Calculated properties

compound & space group & system & theory & volume [Å3/atom] & observed \\
\hline
YNi2Si2 & I4/mmm & - & PET-OMAD-S (machine-learned potential) & 15 & volume 14.97 Å³/atom (diffraction) \\
Na2HgO2 & I4/mmm & at 7.5 gigapascals & r2SCAN & 14 & Na2HgO2 (I4/mmm) at ambient pressure: volume 15.49 Å³/atom (diffraction) \\
LiNbO3-type LiOsO3 & R3c & - & PBEsol & 10 & - \\
TaB & Cmcm & - & PBE & 11 & volume 11.21 Å³/atom (diffraction) \\
2H-SnS2 & - & -1.6% (0001) biaxial strain & PBE+D3(BJ) & 22 & - \\
akimotoite (MgSiO3) & - & at 3 gigapascals & PBE & 9 & MgSiO3 (R-3) at ambient pressure: volume 8.75 Å³/atom (diffraction) \\
wurtzite AlN & P63mc & - & r2SCAN & 10 & volume 10.43 Å³/atom (diffraction) \\
KHgAs & P63/mmc & - & PET-OMAD-S (machine-learned potential) & 29 & volume 29.24 Å³/atom (diffraction) \\